crystal	space group	system	functional	result	measured
B2 zirconium cobalt	Pm-3m	-	AM05	cell parameter a 3.134 Å	a = 3.194 Å (diffraction)
TlTaS3	Pnma	r²SCAN-relaxed geometry	an optimally tuned hybrid with spin-orbit coupling	computed Eg^dir 1.18 eV	optical gap 0.78 eV (at an unstated temperature)
BaSrTi2O6 (BST 50/50)	Fm-3m	-	vdW-DF-cx	cell parameter a 7.882 Å	-
rock-salt NaBr	Fm-3m	-	r²SCAN0	aggregate shear modulus 13.6 GPa; E_iso 33.9 GPa; isotropic Poisson ratio ν 0.246; stiffness matrix element C11 47.0 GPa; stiffness matrix element C12 9.8 GPa; stiffness matrix element C13 9.8 GPa	shear modulus 11.41 GPa (rock salt, 300 K, Hill average of single-crystal constants, ultrasonic pulse), Young's modulus 28 GPa (cubic, polycrystal, 293 K), Poisson's ratio 0.26 (cubic, 293 K, polycrystal average from single-crystal data), C11 38.7 GPa (rock-salt, single crystal, 293 K), C12 9.7 GPa (rock-salt, single crystal, 293 K)